Within DFT-PBE, SnGeSeTe (Pmm2) (-0.75% biaxial strain in the (001) plane) is found to have a volume of 29.1 Å3/atom.
SrCaZr$_{2}$O$_{6}$ (I$\bar{4}$2m) was studied in SevenNet-0 (machine-learned potential), where its lowest zone-centre optic mode frequency (negative when imaginary) equals -135.3 cm⁻¹.
Within PET-OMat-S (machine-learned potential), calcite-type magnesium carbonate (+1.2% strain applied along the [11$\bar{2}$0] axis) is found to have a volume of 9.7 Å3/atom. Measurements on unstrained MgCO3 (R-3c) find a volume of 9.32 Å³/atom (diffraction).
Cd$_{2}$SSe (P4/mmm) (+0.8% strain applied along the [001] axis) was studied in r2SCAN+D4, where its lowest zone-centre optic mode frequency (negative when imaginary) equals 46.07 cm⁻¹.
hcp Hf (P63/mmc) was studied in optB88-vdW, where its volume equals 22.4 Å3/atom. In the lab, it shows a volume of 22.38 Å³/atom (diffraction).
Within PET-OMat-S (machine-learned potential), HfZn$_{2}$Ga (P4/mmm) is found to have a volume of 16.5 Å3/atom.
Within WC, KTlF$_{4}$ (I4/mcm) is found to have a calculated minimum vertical band gap of 2.296 eV.
MnSbS3 (R-3) (-0.8% biaxial strain in the (0001) plane) was studied in DFT-HSE06, where its calculated minimum vertical band gap equals 1.086 eV and its highest spin magnetic moment among all atomic sites equals 3.368 μ_B.